Calculated properties

formula & symmetry & case & method & remark & result & lab value \\
\hline
monoclinic TiSn$_2$Pt$_2$Se$_{10}$ & C2/m & - & OFR2 & doubtful: it includes the strain energy of another functional's geometry & formation energy -0.6 eV per atom & - \\
trigonal LaScAg$_2$Cd$_2$As$_4$ & P3m1 & - & DFT-HSE06 & - & mean atomic volume 23 Å^3/atom & - \\
Ag2CdSiSe4 & I-42m & - & DFT-HSE06 & - & mean atomic volume 26 Å^3/atom & - \\
tetragonal Rb$_2$CdGeO$_4$ & I$\bar{4}$ & - & MACE-MPA-0 (machine-learned potential) & - & lowest zone-center optical phonon frequency (negative if imaginary) 53.51 cm⁻¹ & - \\
trigonal Li$_2$V$_2$Se$_3$S & P3m1 & lattice fixed to that of Li$_2$Nb$_2$Se$_3$S & DFT-PBEsol & - & bulk modulus K 53 GPa & - \\
monoclinic Ba$_2$Au$_2$Sn & C2/c & - & HISS & - & theoretical bandgap 0.0 eV & - \\
AlB2-type hafnium diboride & - & under uniaxial strain of +2% in the [0001] direction & AM05 & without LO-TO splitting & top zone-centre optical mode 854 cm⁻¹ & - \\
cubic FeIrNiGa & F$\bar{4}$3m & - & DFT-HSE06 & doubtful & mean atomic volume 13 Å^3/atom & - \\
monoclinic Ru$_2$GeSi & P2$_1$ & - & HSE06@PBE & - & theoretical bandgap 0.4 eV & RuSi0.5Ge0.5 (alloy, P213): band gap = 0.2 eV (electrical transport) \\
triclinic SrCa$_2$In$_2$As$_4$ & P$\bar{1}$ & P$\bar{1}$ ordered phase & DFT-HSE06 & doubtful: it includes the strain energy of another functional's geometry & ΔE relative to the C2/m configuration 15.12 meV per atom & - \\
orthorhombic Ir$_3$Fe$_3$Pd & Cmcm & - & MACE-MPA-0 (machine-learned potential) & - & formation energy 0.0 eV per atom & - \\
tetragonal SrLaCu$_2$Al$_{12}$ & I4/mmm & - & DFT-PBEsol & - & DOS within ~0.4 eV of E$_F$ 0.294 states/eV per atom & - \\
tetragonal YScGa$_6$ & P4/mmm & - & PET-MAD-S 1.6 (machine-learned potential) & - & formation energy -0.5 eV per atom & - \\
rhombohedral Co$_3$Pt$_2$Fe$_3$ & R$\bar{3}$m & - & EAM (force field) & - & lowest zone-center optical phonon frequency (negative if imaginary) 91.52 cm⁻¹ & - \\
monoclinic Sc$_5$NbRu$_8$In$_2$ & P2/m & - & DFT-HSE06 & - & formation energy -0.6 eV per atom & - \\
hexagonal HfNi$_7$ & P$\bar{6}$m2 & - & DFT-HSE06 & doubtful: the cell isn't fully relaxed & total magnetic moment per atom 0.4 μB/atom & - \\